{"compound": "Na₂HfWO₆", "space_group": "R3̄", "method": "DFT-HSE06", "volume [Å³ per atom]": 12.0}
{"compound": "dimagnesium silicate", "space_group": "Fd3̄m", "system": "-1.5% uniaxial strain parallel to [111]", "expt.": "unstrained Mg2SiO4 (Fd-3m): volume = 9.36 Å³/atom (diffraction)", "method": "PET-MAD-S 1.6 (machine-learned potential)", "volume [Å³ per atom]": 9.3}
{"compound": "Rh2ZnIn", "space_group": "P4/mmm", "system": "+2% biaxial strain in the (110) plane", "method": "DFT (LDA)", "volume [Å³ per atom]": 14.7}
{"compound": "AlB2-type chromium diboride", "expt.": "volume = 7.82 Å³/atom (diffraction)", "method": "OFR2", "volume [Å³ per atom]": 7.7}
{"compound": "MgZn₂Se₃", "space_group": "P3m1", "method": "rSCAN", "volume [Å³ per atom]": 23.8}
{"compound": "Al₄NiZn₃", "space_group": "P4/mmm", "method": "DFT-r2SCAN", "volume [Å³ per atom]": 14.5}
{"compound": "BaHgGa₂Al", "space_group": "I4̄m2", "method": "DFT-PBEsol", "volume [Å³ per atom]": 22.8}
{"compound": "Sr₂HfS₄", "space_group": "Pbam", "system": "+0.5% uniaxial strain parallel to [010]", "method": "PET-OMAD-S (machine-learned potential)", "volume [Å³ per atom]": 24.1}